DFT results

- CdFeNa2As2 (P-4m2), AFM stacking of FM (110) layers: PBEsol volume 21 Å³/atom
- sinoite (Si2N2O), +2.4% (010) biaxial strain: PBEsol volume 12 Å³/atom; vs observed: unstrained Si2N2O (Cmc21): volume = 11.70 Å³/atom (diffraction)
- MoZrTi2C4 (C2/m): PBE volume 11 Å³/atom
- AlRu2Mo (Fm-3m), under an applied pressure of 6 GPa: PBEsol volume 14 Å³/atom
- K6TaNbO16 (C2): MACE-MPA-0+D3(BJ) (machine-learned potential) volume 16 Å³/atom
- ε-SnAg3 (Pmmn), +0.8% (001) biaxial strain: PBEsol volume 18 Å³/atom; vs observed: unstrained SnAg3 (Pmmn): volume = 18.49 Å³/atom (diffraction)
- Sn2GaHgO6 (R3), +3% (0001) biaxial strain: PBEsol volume 13 Å³/atom
- ordered CuIn0.5Ga0.5O2 (Pmma), +4.5% uniaxial strain parallel to [001]: SevenNet-0+D3(BJ) (machine-learned potential) volume 13 Å³/atom
- NbHfO4 (P-4m2): BLYP volume 11 Å³/atom
- SnInAuPd3 (P3m1): RPBE volume 18 Å³/atom
- ordered GaTe0.75Se0.25 (P-3m1), P-3m1 site ordering, fraction of unlike pairs = 17%: PET-MAD-S 1.6+D3(BJ) (machine-learned potential) volume 29 Å³/atom
- Ir3LaSi2 (P6/mmm): SevenNet-l3i5 (machine-learned potential) volume 17 Å³/atom
- ZnCd2S2Se (P3m1), +1.5% (0001) biaxial strain: SevenNet-0 (machine-learned potential) volume 26 Å³/atom
- ordered Sn0.5Si0.5O2 (Pc): r²SCAN volume 16 Å³/atom
- Nb2O5 (C2/m): r2SCAN+SOC volume 17 Å³/atom; vs observed: Nb2O5 (C2/c): volume = 11.91 Å³/atom (diffraction)
- ordered NaMnP0.5As0.5 (P4mm), ferromagnetic: PBEsol volume 17 Å³/atom